First-principles data

When Be$_2$PoTe (space group P$\bar{4}$m2, tetragonal) is calculated with r2SCAN meta-GGA, the cell volume per atom is 24 Å³/atom.
When Nb2Mo2Co3NiSi4 (space group P1) is calculated with r2SCAN meta-GGA, the average energy of a set of vacancies is 2.09 eV.
When Hf3AsN3 (space group P-31m) is calculated with HSE06 hybrid DFT, the crystal density is 9.73 g cm⁻³ and the energy relative to the most stable decomposition products is 119 meV atom⁻¹.
We ran HSE06 hybrid DFT on Sc$_{11}$Ga$_4$SnO$_{24}$ (space group P1, triclinic) and found that its theoretical bandgap is 2.5 eV.
We ran the study of a defect (r2SCAN, against HSE06's band edges) on a nickel interstitial defect ($\mathrm{Ni_{i}}$) in Sb$_2$O$_3$ (space group P2$_1$/c, monoclinic) and found that its defect formation energy at mid-gap under the most favorable growth conditions is 1.68 eV and its formation energy of interstitial Ni at mid-gap, referenced to elemental Ni is 1.32 eV.
When TcB3O8 (space group P21) is calculated with HSE06 hybrid DFT, the theoretical smallest direct band-gap energy E$_g$,dir is 3.88 eV.
When Na3VO4 (space group Pmn21) is calculated with r2SCAN meta-GGA, the magnetization M is 0.0 μ_B/atom.
We ran r2SCAN meta-GGA on WRe$_4$C$_3$ (space group P6$_3$/mmc, hexagonal) and found that its crystal density is 17.79 g cm⁻³, its energy relative to the most stable decomposition products is 72 meV atom⁻¹, its cohesive energy is 7.66 eV per atom and its D(E$_F$) is 0.27 per eV per atom.
We ran r2SCAN+rVV10 on MgBe$_3$Te$_4$ (space group Pmc2$_1$, orthorhombic) and found that its crystal density is 4.68 g cm⁻³, its energy relative to the most stable decomposition products is 45 meV atom⁻¹ and its cohesive energy is 3.49 eV per atom.
When K$_{12}$Hg$_2$BiTe$_5$ (space group R3m, rhombohedral) is calculated with r2SCAN+rVV10, the theoretical bandgap is 1.4 eV.
We ran r2SCAN meta-GGA on Nb2SnB2 (space group Immm) and found that its bulk modulus B$_0$ is 156 GPa.
When SrAgGeTaO$_6$ (space group P4/nmm, tetragonal) is calculated with HSE06 hybrid DFT, the cell volume per atom is 12 Å³/atom.
We ran HSEsol on YAuO$_2$ (space group R$\bar{3}$m, rhombohedral) and found that its theoretical bandgap is 3.4 eV.
We ran r2SCAN+U+rVV10 on brannerite-type MgV$_2$O$_6$ (space group C2/m, monoclinic) and found that its cell volume per atom is 11 Å³/atom. When MgV2O6 (C2/m) is measured, the volume is 11.28 Å³/atom (diffraction).
When SrLaMgAsO$_6$ (space group P2$_1$/m, monoclinic) (spin polarisation off) is calculated with r2SCAN meta-GGA, the crystal density is 6.08 g cm⁻³ and the cohesive energy is 5.54 eV per atom.
We ran DD-RSH-CAM with spin-orbit coupling on SrCaHf$_2$O$_6$ (space group R3, rhombohedral) and found that its theoretical DD-RSH-CAM direct–fundamental gap difference E$_g$,dir − E$_g$ is 0.03 eV.
We ran r2SCAN meta-GGA on a neutral Fe vacancy in TcFe2Pd5 (space group I4/mmm) and found that its total magnetic moment difference (cell with one vacancy minus perfect cell) is 4.34 μB.
When Ni3Ga2Al (space group P1) is calculated with r2SCAN meta-GGA, the crystal density is 7.81 g cm⁻³, the energy relative to the most stable decomposition products is 16 meV atom⁻¹, the cohesive energy is 4.35 eV per atom and the D(E$_F$) is 0.32 per eV per atom.
When HPO$_3$ (space group P2$_1$, monoclinic) is calculated with r2SCAN+U+rVV10, the cell volume per atom is 11 Å³/atom.
When HgCdSi$_2$As$_4$ (space group Pc, monoclinic) is calculated with r2SCAN meta-GGA, the theoretical bandgap is 0.5 eV.
When the (110) surface of NbO2 (space group Pna21) is calculated with r2SCAN meta-GGA, the ionization energy is 4.6 eV.
When CsPaO$_3$ (space group P6$_3$/mmc, hexagonal) is calculated with r2SCAN meta-GGA, the bulk modulus B$_0$ is 104 GPa.
We ran r2SCAN meta-GGA on the TiAl$_2$Ge (112) surface (space group P4$_2$/mmc, tetragonal) and found that its work function φ is 4.2 eV.
We ran r2SCAN meta-GGA on Mn$_2$Os$_3$Si (space group Immm, orthorhombic) (spin polarisation off) and found that its crystal density is 15.59 g cm⁻³, its cohesive energy is 5.68 eV per atom and its D(E$_F$) is 1.503 per eV per atom.